Computed values

compound	symmetry	system	expt.	theory	remark	result
GaPGeS	P3m1, No. 156	-	-	AFQMC	-	cohesive energy 3.788 eV per atom
InAl5As3Bi3	P3m1, No. 156	-	-	SevenNet-l3i5 (machine-learned potential)	-	incompressibility 43 GPa
GaInPd2	P4/mmm, No. 123	-	-	optB88-vdW	without LO-TO splitting	highest phonon wavenumber at q = 0 (without LO–TO splitting) 164 cm⁻¹
AlInMgO4	R3m, No. 160	+2% [0001] uniaxial strain, lateral dimensions fixed	-	HSE	-	computed lowest direct bandgap 4.380 eV
In3Ca	Fm-3m, No. 225	-	-	PET-OMAD-S (machine-learned potential)	without LO-TO splitting	highest phonon wavenumber at q = 0 (without LO–TO splitting) 154 cm⁻¹
SnGeTiO6	P312	-	-	SOGGA11	without LO-TO splitting	highest phonon wavenumber at q = 0 (without LO–TO splitting) 686 cm⁻¹
SnIn2MgAs4	I-42m, No. 121	external pressure of 2 GPa	-	r²SCAN	-	volume per atom 27 Å³/atom
Li4AgNBr2	R-3m, No. 166	-	-	GGA-PBEsol	-	incompressibility 42 GPa
Cd3Pd	Fmmm, No. 69	-	-	GGA-PBEsol	-	computed band gap 0.0 eV
Ba2MnZn2As2O2	I4/mmm	-1% biaxial strain in the (001) plane	-	r²SCAN	-	volume per atom 19 Å³/atom
rock-salt ZnO	Fm-3m	+0.75% uniaxial strain along [001]	unstrained ZnO (P63mc): volume = 11.90 Å³/atom (298 K, diffraction)	LDA	-	volume per atom 9 Å³/atom
AlMnF5	Immm, No. 71	-	-	r²SCAN+rVV10	-	net magnetic moment μ 0.7 μB/atom
MgAs2	I4_122, No. 98	-	-	PET-MAD-S 1.6 (machine-learned potential)	-	enthalpy of formation -0.4 eV per atom
Ti2S3Te	P3m1, No. 156	-	-	HSE	doubtful: it includes the strain energy of another functional's geometry	enthalpy of formation -1.3 eV per atom
V3Ta2TiN6	P3m1, No. 156	-	-	GGA-PBEsol	doubtful	intrinsic resistivity at 300 K 37 μΩ-cm
Hg3SSeTe	Cm, No. 8	-	-	SevenNet-0 (machine-learned potential)	-	enthalpy of formation -0.2 eV per atom